Calculated properties

| Compound | Symmetry | experiment | Functional | Atomic volume [Å³/atom] |
|---|---|---|---|---|
| cubic Cu3N | - | volume 13.87 Å³/atom (diffraction) | r²SCANh | 13.6 |
| beta-LiAl | - | - | r²SCAN+D3 | 15.5 |
| Cs2AgBiCl6 double perovskite | - | volume 31.43 Å³/atom (293 K, diffraction) | r²SCAN+rVV10 | 30.8 |
| BaCoF4 | Cmc2_1, orthorhombic | volume 15.02 Å³/atom (diffraction) | DFT-PBE | 15.5 |